{"compound": "orthorhombic Ba3VN3 (barium vanadium nitride)", "space_group": "Cmcm", "method": "GW (G0W0 from HSE06)", "theoretical smallest direct gap [eV]": 0.826}
{"compound": "hexagonal CuSi (copper silicide)", "space_group": "P6_3/mmc", "method": "SCAN", "remark": "doubtful", "near-Fermi-level density of states (DOS, window half-width ≈ 0.2 eV) [states/eV per atom]": 0.354}
{"compound": "triclinic C3H6N8", "space_group": "P-1", "method": "DFT-LDA", "remark": "doubtful", "electron effective mass [m_e]": 4.41}
{"compound": "tetragonal ZnRhCo2C (zinc rhodium cobalt carbide)", "space_group": "P4/mmm", "method": "mBEEF", "near-Fermi-level density of states (DOS, window half-width ≈ 0.2 eV) [states/eV per atom]": 0.314, "spin polarisation of the electronic states near the Fermi level [%]": -16.88, "highest spin moment of any atom [μB]": 0.726}
{"compound": "tetragonal intermetallic NdCuGa3", "space_group": "I4mm", "method": "rMS-RPBEl", "magnetic moment per atom [μ_B/atom]": 0.66}
{"compound": "Pb2CdS2Se", "space_group": "C2", "method": "PET-MAD-S 1.6 (machine-learned potential)", "V/N [Å^3/atom]": 25.4}
{"compound": "Pt3RuNi4", "space_group": "Pmm2", "method": "GGA-PBEsol", "E_form [eV atom⁻¹]": 0.01}
{"compound": "orthorhombic MoKCsOF5", "space_group": "Imm2", "system": "(010) in-plane biaxial strain of +1%", "method": "GGA-PBEsol", "highest spin moment of any atom [μB]": 0.849, "energy difference ΔE with respect to the unstrained lattice [meV atom⁻¹]": -0.189, "average in-plane stress (tensile positive) [GPa]": 0.167}
{"compound": "trigonal CsScMnI6 (cesium scandium manganese iodide)", "space_group": "P312", "method": "r²SCAN", "highest spin moment of any atom [μB]": 4.483}
{"compound": "monoclinic TiCr2S6 (titanium chromium sulfide)", "space_group": "C2/m", "system": "under uniaxial strain of +0.75% in the [010] direction", "method": "HSE", "magnetic moment per atom [μ_B/atom]": 0.50}
{"compound": "monoclinic intermetallic Co3Pt2Cu2", "space_group": "C2/m", "method": "HSE", "theoretical band gap Eg [eV]": 0.00}
{"compound": "rhombohedral In2CoGeO6", "space_group": "R3", "method": "rMS-RPBEl", "highest spin moment of any atom [μB]": 2.667}
{"compound": "rhombohedral MgHg2ZnSe4 (magnesium mercury zinc selenide)", "space_group": "R3m", "method": "r²SCAN", "electron effective mass [m_e]": 0.05}
{"compound": "Ru2Ir2Co", "space_group": "R3m", "method": "MACE-MPA-0 (machine-learned potential)", "lowest Γ-point phonon frequency excluding acoustic modes (imaginary reported as negative) [cm-1]": 73.27}
{"compound": "trigonal InHgTeI", "space_group": "P3m1", "method": "MACE-MPA-0+D3(BJ) (machine-learned potential)", "Hill shear modulus [GPa]": 9.26, "Young's modulus E in the Hill approximation [GPa]": 23.57, "second-order elastic constant C11 [GPa]": 39.61, "second-order elastic constant C12 [GPa]": 13.90, "second-order elastic constant C13 [GPa]": 9.39, "second-order elastic constant C33 [GPa]": 20.85}
{"compound": "YOI", "space_group": "P4/nmm", "system": "on the lattice of PuOI", "method": "rVV10", "average nearest-neighbor distance [angstrom]": 2.669, "average of the 4 shortest interatomic distances from the Y site [angstrom]": 2.284}
{"compound": "cubic intermetallic NiCu", "space_group": "Pm-3m", "method": "DFT-LDA", "near-Fermi-level density of states (DOS, window half-width ≈ 0.2 eV) [states/eV per atom]": 1.695, "average Fermi velocity [10⁵ m/s]": 1.800, "spin polarisation of the electronic states near the Fermi level [%]": -22.24, "highest spin moment of any atom [μB]": 0.099}
{"compound": "monoclinic MgPb2STeSe", "space_group": "Cm", "method": "optPBE-vdW", "E_form [eV atom⁻¹]": -0.75}
{"compound": "Ti3MoN4", "space_group": "R-3m", "method": "GGA-PBEsol", "near-Fermi-level density of states (DOS, window half-width ≈ 0.2 eV) [states/eV per atom]": 0.468}
{"compound": "AuIn2", "space_group": "Pnma", "system": "+2% biaxial strain in the (010) plane", "method": "PET-MAD-S 1.6 (machine-learned potential)", "V/N [Å^3/atom]": 22.9, "observed": "unstrained AuIn2 (Fm-3m): volume 22.91 Å³/atom (diffraction)"}
{"compound": "SrMoNO2", "space_group": "P4/mmm", "method": "GGA-PBEsol", "V/N [Å^3/atom]": 12.3}
{"compound": "Nb4TiC5", "space_group": "R-3m", "method": "r2SCAN+rVV10", "theoretical band gap Eg [eV]": 0.00}
{"compound": "monoclinic SiS2", "space_group": "C2", "method": "TM", "V/N [Å^3/atom]": 26.5, "observed": "SiS2 (I-42d): volume 21.34 Å³/atom (diffraction)"}
{"compound": "LuCuCoP2", "space_group": "I-4m2", "method": "GGA-PBEsol", "power reflection coefficient at 589 nm [%]": 48.12, "extinction coefficient k at 589 nm": 2.671, "refractive index at a wavelength of 193 nm": 2.116, "extinction coefficient k at 193 nm": 2.076}
{"compound": "tetragonal Cu2BeSiS4", "space_group": "I-4", "method": "DFT-LDA", "energy difference ΔE with respect to the I-42m ordered configuration [meV atom⁻¹]": -32.40}
{"compound": "orthorhombic Nb3C4 (niobium carbide)", "space_group": "Immm", "method": "r²SCAN", "near-Fermi-level density of states (DOS, window half-width ≈ 0.2 eV) [states/eV per atom]": 0.449}
{"compound": "monoclinic TiWSSe3", "space_group": "C2/m", "system": "P = 2 GPa", "method": "r2SCAN+D3(BJ)", "V/N [Å^3/atom]": 19.8}
{"compound": "tetragonal CdHgMn2S4 (cadmium mercury manganese sulfide)", "space_group": "I-42m", "method": "MACE-MPA-0 (machine-learned potential)", "bulk elastic modulus [GPa]": 51}
{"compound": "rhombohedral Pb3Mg4S6Se", "space_group": "R3m", "method": "HSE", "E_form [eV atom⁻¹]": -0.99}
{"compound": "YAuO2", "space_group": "P63/mmc", "system": "-3% uniaxial strain along [11-20]", "method": "GGA-PBEsol", "total (electronic + ionic) dielectric constant": 11.7}
{"compound": "ZnGeSe", "space_group": "P3m1", "method": "r²SCAN", "V/N [Å^3/atom]": 19.6}
{"compound": "rhombohedral Mg2ScBiO6 (magnesium scandium bismuth oxide)", "space_group": "R3", "method": "GGA-PBEsol", "V/N [Å^3/atom]": 11.5}